Simulation summary

* SnNi3Au3In3 [P3m1]: vdW-DF-C09 density of states within about 0.2 eV of the Fermi level 0.491 states/eV per atom
* BaCuSO6 [P312]: revTPSS density of states within about 0.2 eV of the Fermi level 0.435 states/eV per atom, spin polarisation near the Fermi level 92.63 %, largest spin moment on one atom 0.392 μB
* V2MoO8 [Cmm2], +1.5% uniaxial strain along [100], other dimensions held: DD-r2SCANH calculated band gap 2.24 eV
* ZrTa2Fe3 [P4/mmm]: TPSS magnetic moment 0.35 μB per atom
* AgCd2InSe4 [Cm]: mTASK calculated band gap 0.92 eV
* Cu2Cr3VS8 [R-3m]: DFT (r2SCAN) elastic constant C13 70.25 GPa, elastic constant C33 145.3 GPa, elastic constant C44 18.80 GPa, largest spin moment on one atom 2.836 μB, Poisson's ratio (Hill average) 0.365, longitudinal speed of sound in a polycrystal 5.767 km/s
* Hf4O4TeS3 [I4mm]: LDA (VWN) electron effective mass 0.37 electron masses
* Ta2WFe [P4/mmm], spins ferromagnetic: RPA@PBEsol (remark: doubtful: it includes the strain energy of another functional's geometry) formation energy -0.10 eV per atom
* rhombohedral ScCuO2, +3% biaxial strain in the (0001) plane: hybrid DFT (HSE06) electron effective mass 0.71 electron masses
* MnRu3Ga4 [P4/mmm], on the lattice of MnFe3Ga4: DFT (r2SCAN) magnetic moment 0.31 μB per atom
* Mg2GeO4 [I4/mmm]: DFT-PBEsol lowest optical phonon at the zone centre (negative if imaginary) -211.1 cm⁻¹, mean electronic relative permittivity 3.594, onset of strong absorption (10 per μm) 4.652 eV, reflectance at 589 nm 10.60 %, refractive index at 589 nm 1.965, extinction coefficient at 589 nm 0.000; vs measured: Mg2GeO4 (Fd-3m): refractive index = 1.769 (powder, at 589 nm, grain immersion in white light)
* CrIn2Se2S2 [Imma], no spin: DFT (r2SCAN) density of states within about 0.4 eV of the Fermi level 0.809 states/eV per atom, energy relative to the ferromagnetic start 1894 meV per Cr atom
* ordered MoTa0.5Nb0.5As3 [Cm]: hybrid DFT (HSE06) volume 18.0 Å³ per atom
* Ti8C2N3 [C2/m], +0.75% biaxial strain in the (001) plane: TM calculated band gap 0.00 eV
* Rb2HgF6 [Fm-3m]: MS0 calculated band gap 0.00 eV
* KHI2 [R-3m]: HISS calculated band gap 5.11 eV